Simulation summary

Compound; Space group; Case; Method; Result; experiment
AgCu; No. 123; -0.75% uniaxial strain along [110]; r²SCAN; "density of states within about 0.2 eV of the Fermi level 0.279 states/eV per atom; mean Fermi velocity 10.43 10⁵ m/s; energy relative to the unstrained cell 0.189 meV/atom; uniaxial stress, positive in tension -0.617 GPa"; -
ordered Mg0.25Zn0.75S; No. 160; -; HSE; calculated band gap 3.46 eV; Mg0.25Zn0.75S (alloy, P63mc): band gap 3.95 eV (film, 300 K, optical transmission)